Simulation summary

WHfN [P31m, No. 157], point defect C_N (site 1 of 2), 16.7% C doping
functional: DFT (LDA)
lattice constant a: 5.260 Å
lattice constant c: 4.919 Å
mean distance from the doped site to its 6 nearest neighbours: 2.156 Å
change in volume per atom: 0.521 %

CdTe (cadmium telluride), (110)-oriented film, roughly 12 angstroms thick
functional: DFT (PBE)
lattice constant a: 4.681 Å
lattice constant b: 6.619 Å
mean distance to the nearest neighbour: 2.826 Å
height between the outermost atoms: 9.780 Å

D03 triiron aluminide, point defect Ni_Fe (next to 8 Fe), sublattice concentration 1/24
functional: DFT (PBE)
lattice constant a: 5.736 Å
mean distance from the doped site to its 8 nearest neighbours: 2.480 Å
change in volume per atom: -0.121 %

GaInPAs [P3m1, No. 156], point defect Si_P (next to 3 Ga and 1 In), 12.5% Si doping
functional: DFT (PBE)
lattice constant a: 4.104 Å
lattice constant c: 13.76 Å
mean distance from the doped site to its 4 nearest neighbours: 2.473 Å
change in volume per atom: -0.150 %

MoHfCN [P3m1, No. 156], point defect Na_Hf, sublattice concentration 1/9
functional: DFT (r2SCAN)
lattice constant a: 2.992 Å
lattice constant c: 5.738 Å
mean distance from the doped site to its 6 nearest neighbours: 2.391 Å
change in volume per atom: -0.303 %

BaGe₃ [P6₃/mmc, No. 194]
functional: DFT (PBEsol)
lattice constant a: 6.747 Å
lattice constant c: 5.074 Å
density: 5.897 g/cm³
mean distance to the nearest neighbour: 2.793 Å
shortest distance between two atoms: 2.589 Å
experiment: a = 6.829, c = 5.03 Å (293 K, powder XRD)

Bi₂Sb₂S₃Se₃ [Cm, No. 8]
functional: r2SCAN+D3(BJ)
lattice constant a: 6.955 Å
lattice constant b: 4.013 Å
lattice constant c: 19.14 Å
density: 6.227 g/cm³
mean distance to the nearest neighbour: 2.804 Å
mean distance from Se to its 3 nearest neighbours: 2.798 Å

Co₄NbTi [F4̄3m, No. 216], point defect Al_Co, sublattice concentration 1/16
functional: DFT (PBE)
lattice constant a: 6.712 Å
mean distance from the doped site to its 6 nearest neighbours: 2.388 Å
change in volume per atom: 0.995 %

NbTiH₄ [R3̄m, No. 166], point defect Mn_Ti, sublattice concentration 1/4
functional: DFT (PBEsol)
lattice constant a: 3.122 Å
lattice constant c: 15.21 Å
mean distance from the doped site to its 8 nearest neighbours: 1.792 Å
change in volume per atom: -2.850 %

Li₄Ag₃NaS₄ [P4̄3m, No. 215]
functional: DFT (PBE)
lattice constant a: 6.054 Å

vacancy-ordered double perovskite cesium hexabromostannate [Fm3̄m, No. 225]
functional: DFT (PBEsol)
lattice constant a: 10.81 Å
experiment: a = 10.826 Å (cubic vacancy-ordered perovskite, powder XRD)

AlGa₂InO₆ [R3, No. 146], point defect Pb_In, sublattice concentration 1/4
functional: DFT (PBEsol)
lattice constant a: 5.096 Å
lattice constant c: 13.62 Å
mean distance from the doped site to its 6 nearest neighbours: 2.318 Å
change in volume per atom: 1.275 %

HfTaC2 [R-3m], Cl substituting for C, 7.14% Cl
functional: DFT (LDA)
lattice constant a: 3.208 Å
lattice constant c: 15.76 Å
mean distance from the doped site to its 6 nearest neighbours: 2.486 Å
change in volume per atom: 3.149 %

bcc tantalum
functional: DFT (PBEsol)
lattice constant a: 3.282 Å
experiment: a = 3.305 Å (bcc)

Al₂Sc₂YN₅ [C2/m, No. 12]
functional: DFT (PBE)
lattice constant a: 10.38 Å
lattice constant b: 3.113 Å
lattice constant c: 7.732 Å
density: 4.549 g/cm³
mean distance to the nearest neighbour: 2.143 Å
β of the conventional cell: 117.7 °

Mg2SSe [R3m]
functional: DFT (PBE)
lattice constant a: 4.128 Å
lattice constant c: 20.26 Å
density: 2.660 g/cm³
mean distance to the nearest neighbour: 2.498 Å
shortest distance between two atoms: 2.465 Å